| Crystal | Space group | Functional | Average volume per atom [Å^3/atom] | experiment |
|---|---|---|---|---|
| Ni3Cu2Ag4 | Cm, No. 8 | DFT (r2SCAN) | 13.7 | - |
| InAuHf | Cmcm, No. 63 | DFT (r2SCAN) | 21.5 | - |
| SrCrO4 | Imma | hybrid DFT (HSE06) | 15.5 | SrCrO4 (P21/c): volume = 14.26 Å³/atom (diffraction) |
| NaFrH2 | P4/nmm, No. 129 | r2SCAN+SOC | 23.4 | - |
| SrPbCa2Zn2S6 | Amm2 | SevenNet-0 (machine-learned potential) | 23.8 | - |
| CdTl2GeSe4 | I-42m, No. 121 | DFT-PBEsol | 26.3 | - |
| In3Ti4 | P63/m, No. 176 | PET-OMat-S (machine-learned potential) | 19.4 | - |
| Ta3V3Si2 | R32 | HSE12s | 14.8 | - |
| Rb2SbSnH | P21/m, No. 11 | PET-OMat-S (machine-learned potential) | 36.4 | - |
| CuIr4Ba2Sb3 | P-4m2, No. 115 | DFT (r2SCAN) | 22.0 | - |
| CdAt2 | R-3m, No. 166 | r2SCAN+D3(BJ) | 39.1 | - |
| ordered Ba0.875Ca0.125Pb2 | Pm, No. 6 | hybrid DFT (HSE06) | 37.8 | - |
| alpha-Mg2C3 | - | PET-MAD-S 1.6 (machine-learned potential) | 12.6 | - |
| chalcopyrite BeGeN2 | - | DFT (r2SCAN) | 9.2 | - |
| InKBr3 | R3, No. 146 | HISS+SOC | 36.9 | - |
| AgNiCo3Nb | R3m, No. 160 | DFT (LDA) | 11.8 | - |
| Li2AgPSe4 | I-42m | DFT (r2SCAN) | 23.2 | - |
| Na2FrSbS4 | I-42m, No. 121 | DFT-PBEsol | 30.0 | - |
| YNa2KCl6 | R3, No. 146 | hybrid DFT (HSE06) | 28.8 | - |
| Ti5Ru | P4/mmm | DFT-PBEsol | 15.7 | - |
| CsRb3Tl2Cl10 | Pmm2 | DFT (r2SCAN) | 34.9 | - |
| Al2CuPd | Fm-3m, No. 225 | DFT (r2SCAN) | 13.6 | - |
| Ir2HfSc | Immm, No. 71 | DFT (r2SCAN) | 17.0 | - |
| Ni2Pt2CoMn | P2/m, No. 10 | SevenNet-0 (machine-learned potential) | 12.6 | - |